| Crystal | Space group | Method | Atomic volume [Å3/atom] | experimental value |
|---|---|---|---|---|
| MnFeCl4 | P-421m | r2SCAN+U | 22.2 | - |
| Sr3Co2O5(OH)2·2H2O | P1 | r2SCAN+rVV10 | 10.6 | - |
| SnCrLiO4 | Imma | r2SCAN+U | 11.2 | - |
| SnCsN | F-43m | vdW-DF3-opt2 | 27.9 | - |
| cinnabar-type HgSe | P3121 | DFT (r2SCAN) | 27.9 | HgSe (F-43m): volume = 28.15 Å³/atom (diffraction) |
| MnCs3Te3 | P63/m | DFT-PBE | 57.4 | - |
| SiSBr2 | P21/c | r2SCAN+D4 | 30.3 | - |
| Nb5Ba2O9 | P4/mmm | DFT (r2SCAN) | 13.4 | volume = 13.29 Å³/atom (diffraction) |